Simulation summary

| crystal | symmetry | case | observed | method | result |
|---|---|---|---|---|---|
| lithium hydrogen fluoride | R-3m, #166 | - | - | DFT-PBEsol | shear modulus (Hill average) 19.51 GPa; Young's modulus (Hill average) 52.08 GPa; elastic constant C11 73.34 GPa; elastic constant C12 22.35 GPa; elastic constant C13 31.18 GPa |
| beryllium | P63/mmc, #194 | 1.5 GPa | Be (P63/mmc) at ambient pressure: bulk modulus 114 GPa (isotropic) | DFT-PBEsol | bulk modulus 129 GPa |
| B3 beryllium monosulfide | - | - | - | DFT-PBEsol | shear modulus (Hill average) 66.10 GPa; Young's modulus (Hill average) 161.5 GPa; elastic constant C11 159.8 GPa; elastic constant C12 65.33 GPa; elastic constant C44 82.79 GPa; highest zone-centre vibration of the computed cell 661.5 cm⁻¹ |
| Al2PSb | R3m | - | - | DFT-PBEsol | mean electron mass 0.16 electron masses |
| TaGeSi | I4mm, #107 | - | - | DFT-r2SCAN | energy of formation -0.2 eV per atom |
| LaPb3 | Pm-3m, #221 | 2 GPa | - | PET-OMAD-S (machine-learned potential) | longitudinal speed of sound in a polycrystal 2.402 km/s; transverse speed of sound in a polycrystal 0.851 km/s; elastic Debye temperature 94.47 K |
| Rb2O6IBr | R3m | - | - | rSCAN | mean electron mass 0.59 electron masses |
| cubic zinc monosulfide | - | +2% strain applied along the [110] axis | unstrained ZnS (zincblende, F-43m): hole mass 0.59 m_e (300 K) | PBE+D3 | hole mass (harmonic mean over directions) 0.384 m_e; energy relative to the unstrained cell 1.924 meV/atom; uniaxial stress, positive in tension 1.608 GPa |
| YSi2 | I4/mmm | - | - | DFT-r2SCAN | resistivity times mean free path, ρλ (in the basal plane) 17.14 10⁻¹⁶ Ω m²; resistivity times mean free path, ρλ (along c) 12.76 10⁻¹⁶ Ω m² |
| TiAl2B6 | R-3m | - | - | DFT-r2SCAN | energy of formation -0.3 eV per atom |
| cubic cadmium monosulfide | F-43m, #216 | -1% (111) biaxial strain | unstrained CdS (hexagonal, P63mc): bulk modulus 61.4 GPa (single crystal, 293 K, Reuss value from single-crystal elastic constants) | DFT-PBEsol | bulk modulus 64 GPa |
| Nb2C | P-3m1 | at 3 GPa | - | PBE+rVV10L | density of states within about 0.2 eV of the Fermi level 0.454 states/eV per atom; mean Fermi velocity 3.086 10⁵ m/s |
| TaNbAl6 | Cmmm, #65 | - | - | DFT-PBEsol | volume 16 Å³ per atom |
| zinc blende mercury(II) sulfide | - | - | volume 25.05 Å³/atom (diffraction) | DFT-PBEsol | volume 25 Å³ per atom |
| IrCuGa2 | P4/mmm | on the lattice of IrCuAl2 | - | optB88-vdW | density of states within about 0.2 eV of the Fermi level 0.339 states/eV per atom; mean Fermi velocity 5.251 10⁵ m/s |
| KZnAs | P63/mmc, #194 | +0.5% strain applied along the [0001] axis | - | PET-OMat-S (machine-learned potential) | energy relative to the unstrained cell 0.086 meV/atom; uniaxial stress, positive in tension 0.199 GPa |
| scheelite-type PbWO4 | I41/a | - | a = 5.45, c = 12.03 Å (H0_4), density 8.46 g/cm³ (given as specific gravity) | DFT-PBEsol | lattice constant a 5.465 Å; lattice constant c 11.91 Å; density 8.499 g/cm³; mean distance to the nearest neighbour 1.932 Å |
| LiCoSe2 | R-3m | - | - | PBEsol0 | calculated smallest direct gap 2.389 eV |
| WSi3C4 | P3m1 | - | - | rSCAN | energy of formation 0.0 eV per atom |
| IrAg | P-6m2, #187 | - | - | DFT-PBEsol | energy of formation 0.4 eV per atom |
| MgZnO2 | P-4m2, #115 | +0.8% (100) biaxial strain | - | DFT-PBE | volume 12 Å³ per atom |
| zinc blende gallium monophosphide | F-43m, #216 | - | volume 20.24 Å³/atom (diffraction) | LAK | volume 21 Å³ per atom |
| Pb4Te3Se | Pm-3m, #221 | - | - | DFT-PBEsol | shear modulus (Hill average) 27.58 GPa; Young's modulus (Hill average) 69.28 GPa; highest zone-centre vibration of the computed cell 90.82 cm⁻¹; Poisson's ratio (Hill average) 0.256; longitudinal speed of sound in a polycrystal 3.175 km/s; transverse speed of sound in a polycrystal 1.818 km/s |
| lithium zinc phosphide | F-43m, #216 | -0.75% strain applied along the [111] axis | - | HSE06@PBE | calculated smallest direct gap 2.590 eV |